Simulation summary

## LaY2Al3O9 (space group Cm)
DFT-PBEsol results
formation energy per atom: -3.19 eV atom⁻¹

## AuCaBa$_6$ (space group I4/mmm, #139)
WC results
DOS within ~0.2 eV of E$_F$: 1.251 states/eV per atom

## AlGaBP$_3$ (space group Cm, #8), in the GaAlBAs$_3$ lattice
DFT-r2SCAN results
hole conductivity effective mass (directional harmonic mean): 0.254 m0
G$_{VRH}$: 60.12 GPa
Young's modulus E in the Hill approximation: 134.9 GPa
Hill-averaged Poisson ratio: 0.122
longitudinal wave velocity of the polycrystalline aggregate: 7.008 km/s

## MnZnGa4O8 (space group F-43m), -1% biaxial strain in the (111) plane
PBEsol+DMFT results
highest long-lived on-site d-electron moment in the paramagnetic (PM) phase: 4.827 Bohr magnetons
largest instantaneous d-shell magnetic moment: 4.844 Bohr magnetons

## Cu$_2$SrO$_3$ (space group Pmmn, #59), -3% uniaxial deformation along [001]
DFT (LDA) results
DOS within ~0.4 eV of E$_F$: 0.307 states/eV per atom

## Au$_4$Mo (space group C2/m, #12), (010) in-plane biaxial strain of +2%
PET-OMat-S (machine-learned potential) results
E$_{strained}$ − E$_{unstrained}$: 3.203 meV/atom
average in-plane stress (σ$_{xx}$ + σ$_{yy}$)/2 (tensile > 0): 1.390 GPa

## CBr$_4$N$_2$S$_3$ (space group Pna2$_1$, #33)
r²SCAN+D4 results
volume per atom: 23.9 Å^3/atom

## moncheite (platinum ditelluride), (0001) in-plane biaxial strain of -2%
OFR2 results
volume per atom: 24.4 Å^3/atom
observed: unstrained PtTe2 (P-3m1): volume 24.43 Å³/atom (diffraction)